DFT results

Compound  Symmetry  lab value  Functional  Remark  Average volume per atom [A^3/atom]
magnesium scandium boride (MgSc2B6)  P6/mmm  -  HSE03  -  9.8
Mg2ZnCdTeSe3  Cm  -  PET-OMat-S (machine-learned potential)  -  28.5
Hf2TaSe6  R-3  -  r2SCAN+rVV10  -  24.0
LaRhSn3 intermetallic  I4mm  -  PET-MAD-S 1.6 (machine-learned potential)  -  24.9
TiNbPdZn intermetallic  P4mm  -  DFT-PBEsol  -  15.4
Hf4MnFe3 intermetallic  P4/mmm  -  DFT-PBEsol  -  14.9
Ti2PtSiGe  Pmc21  -  GAM  -  14.8
barium radium fluoride (BaRa3F8)  Pm-3m  -  HISS  -  21.2
NbRhAl2 intermetallic  Cmmm  -  DFT-PBEsol  -  14.7
TiFeIrGa intermetallic  F-43m  -  DFT-r2SCAN  -  13.2
zinc copper tungsten sulfide (ZnCuW2S8)  C2  -  rev-vdW-DF2  -  21.1
ScRh4Ga3 intermetallic  R-3m  -  PET-OMat-S (machine-learned potential)  -  14.6
mercury platinum chloride (HgPtCl6)  C2/m  -  r2SCAN+D3(BJ)  -  24.6
Sc4MnCu3  Pmmm  -  PET-OMat-S (machine-learned potential)  -  17.2
B4 C4 Li3 Na1  P-6m2  -  GAM  -  8.3
calcium thallium bromide (CaTl2Br4)  C2/m  -  DFT-HSE06  -  36.6
ZrBi  P4/nmm  ZrBi (Cmcm): volume 24.80 Å³/atom (293 K, diffraction)  DFT-PBEsol  -  24.6
Sr3CaIr2Rh6 intermetallic  R3m  -  DFT-PBEsol  -  18.3
neptunium hydride (NpH2)  Fm-3m  -  DFT (LDA)  not the ground state  11.0
PdNiPtSi2  Pmc21  -  DFT-PBEsol  -  13.1
Cd1 S1 Te2 Zn2  P3m1  -  DFT-r2SCAN  -  27.5
scandium indium aluminum nitride (ScIn3AlN5)  Imm2  -  HSE12s  -  14.0
monoclinic Li2ZrO3  -  -  DFT-r2SCAN  -  10.1
TiNi5 intermetallic  F-43m  -  EAM (force field)  -  12.2
WMo  Amm2  -  DFT-PBEsol  -  15.5
Zn2SnSiP4  C2  -  PET-OMAD-S (machine-learned potential)  -  20.4
Pb1 S1 Sr1 Te1  R3m  -  DFT-HSE06  -  31.5
copper germanide (CuGe)  P6_3/mmc  -  DFT-r2SCAN  -  15.3
MoSTe  Pmmn  -  rVV10  -  22.9
niobium platinum germanide (NbPtGe)  Pnma  -  DFT-PBEsol  -  15.7
Mo3 Re2 S7 Te3  Cm  -  r2SCAN+D3(BJ)  -  20.2
delafossite CuInO2  R-3m  volume 13.60 Å³/atom (diffraction)  optPBE-vdW  -  14.4